DFT results

Task: estimate the HSE06@PBE result for BiSbS$_2$I$_2$ in Pmn2$_1$.
Answer: computed minimum direct band gap 2.394 eV

Task: estimate the HSEsol result for a RbHgBiBr$_6$(11$\bar{2}$0) slab in P312 (11.0 Å slab).
Answer: computed minimum direct band gap 3.802 eV

Q: What does r2SCAN give for the (100) surface of alpha-V2O5 in Pmmn (7.1 Å film)?
A: The computed minimum direct band gap is 2.428 eV.
Experimentally, bulk V2O5 (Pmmn) has a smallest direct gap of 2.3 eV (powder, diffuse reflectance).

Task: estimate the HSE06+D3 result for an ultrathin sheet of 4H-cadmium bromide (number of layers: 2).
Answer: computed minimum direct band gap 4.328 eV and harmonic average of the effective mass of holes over crystal directions 1.083 m0
In experiments on bulk CdBr2 (R-3m), the band gap is 4.5 eV.

Task: estimate the HSE06 result for a LuHOSe(010) slab in P2$_1$/m (5.8 Å slab).
Answer: computed minimum direct band gap 3.487 eV

Task: estimate the r²SCAN+rVV10 result for the (11-20) surface plane of Zn4KP3 in R-3m, rhombohedral (6.0 Å thick).
Answer: computed minimum direct band gap 0.859 eV

Q: What does sX-LDA give for a slab cut parallel to the (101) plane of BaCaAsF (thickness ≈ 8 Å, indices referred to the ordered cell)?
A: The computed minimum direct band gap is 1.683 eV.

Task: estimate the HSE06 result for a Rb$_2$SiH$_5$F(100) slab in I4mm (5.7 Å slab).
Answer: computed minimum direct band gap 3.599 eV

Task: estimate the HISS+SOC result for a PbCd$_3$S$_4$(010) slab in Cm (10.5 Å slab).
Answer: computed minimum direct band gap 2.610 eV

Task: estimate the HSEsol result for SiN2 in Pa-3.
Answer: computed minimum direct band gap 7.357 eV and median photon energy hν for optical transitions 12.32 eV

Q: What does r2SCAN give for CsHgFCl$_2$ in P2$_1$/m?
A: The computed minimum direct band gap is 2.928 eV.

Q: What does HISS give for an ordered ZnS$_{0.4}$Se$_{0.2}$Te$_{0.4}$(100) slab in I$\bar{4}$m2 (4.0 Å slab)?
A: The computed minimum direct band gap is 2.974 eV.

Q: What does HSE06 give for a CdSnS$_2$(11$\bar{2}$0) slab in P6$_3$mc (10.2 Å slab)?
A: The computed minimum direct band gap is 2.156 eV.

Task: estimate the N12-SX result for Cd$_2$OTe in I$\bar{4}$2d.
Answer: computed minimum direct band gap 0.659 eV

Task: estimate the HSE06 result for LiO2 in Pbca.
Answer: computed minimum direct band gap 2.051 eV

Q: What does HSE06 give for a BaAg$_2$GeS$_4$(001) slab in I222 (8.0 Å slab)?
A: The computed minimum direct band gap is 2.810 eV.

Q: What does r²SCAN+D3(BJ) give for an ultrathin sheet of CdClI in P2$_1$/m (number of layers: 2)?
A: The computed minimum direct band gap is 3.265 eV.

Q: What does LAK give for rutile HfO2 in P42/mnm?
A: The computed minimum direct band gap is 4.677 eV.
In the lab, HfO2 (phase not stated) shows a smallest direct gap of 5.9 eV.

Q: What does TM give for the (100) surface of BiPO4 in Cmcm (10.5 Å film)?
A: The computed minimum direct band gap is 3.437 eV.

Task: estimate the r2SCAN result for a slab cut parallel to the (100) plane of CsRbCaCl$_4$ (slab thickness of about 8 Å).
Answer: computed minimum direct band gap 5.415 eV

Q: What does HISS give for a slab cut parallel to the (11$\bar{2}$0) plane of lead telluride (PbTe) (roughly 11 Å in thickness, outermost Pb sites occupied by Ge)?
A: The computed minimum direct band gap is 0.446 eV.

Q: What does r²SCAN+D4+SOC give for a fluorite-type radium fluoride(110) slab (11.2 Å slab)?
A: The computed minimum direct band gap is 5.896 eV.

Q: What does HSE06 give for a trigonal lithium hexafluorozirconate(11$\bar{2}$0) slab (10.0 Å slab)?
A: The computed minimum direct band gap is 8.076 eV.

Task: estimate the WC result for a SrAuAs(11$\bar{2}$0) slab in P$\bar{6}$m2 (8.9 Å slab).
Answer: computed minimum direct band gap 0.483 eV